When orthorhombic Ba2IrCuAl4 in Amm2, orthorhombic (+2.4% biaxial strain in the (100) plane) is calculated with r2SCAN, the density of states within about 0.2 eV of the Fermi energy is 0.527 states/eV per atom, the energy difference ΔE with respect to the unstrained lattice is 9.176 meV per atom and the average in-plane normal stress (+ tensile, − compressive) is 2.554 GPa.
When Ta4Rh in I4/m (+3% biaxial strain in the (001) plane) is calculated with BEEF-vdW, the density of states within about 0.2 eV of the Fermi energy is 0.903 states/eV per atom.
We ran r2SCAN on As in Pm-3m and found that its density of states within about 0.2 eV of the Fermi energy is 0.389 states/eV per atom and its Fermi-surface average of vF is 17.10 10⁵ m/s.
We ran PBEsol on cubic LaFeO3 in Pm-3m and found that its density of states within about 0.2 eV of the Fermi energy is 0.497 states/eV per atom, its near-EF spin polarization is -64.48 % and its maximum site-projected spin moment is 2.417 μB. In experiments on LaFeO3 (orthorhombic perovskite, Pnma), the ordered moment is 3.9 μB (for Fe).
When monoclinic VSn2Se6 in C2/m, monoclinic is calculated with rev-vdW-DF2, the density of states within about 0.2 eV of the Fermi energy is 0.543 states/eV per atom, the near-EF spin polarization is 47.67 % and the maximum site-projected spin moment is 0.867 μB.
When NaVS2 in R3m (+2% uniaxial strain along [11-20], other dimensions held) is calculated with r2SCAN (remark: not the ground state; doubtful: the cells may be in different spin or electronic states, so their differences needn't come from the stated change), the density of states within about 0.2 eV of the Fermi energy is 0.646 states/eV per atom, the Fermi-surface average of vF is 0.998 10⁵ m/s and the maximum site-projected spin moment is 1.895 μB.
We ran r2SCAN on orthorhombic Ti2TaRu in Ama2, orthorhombic and found that its density of states within about 0.2 eV of the Fermi energy is 0.983 states/eV per atom.
When monoclinic TaW2S6 in Cm, monoclinic (-1.6% uniaxial strain along [010]) is calculated with rev-vdW-DF2, the density of states within about 0.2 eV of the Fermi energy is 0.335 states/eV per atom, the energy difference ΔE with respect to the unstrained lattice is 3.329 meV per atom and the uniaxial stress (tension positive) is -3.570 GPa.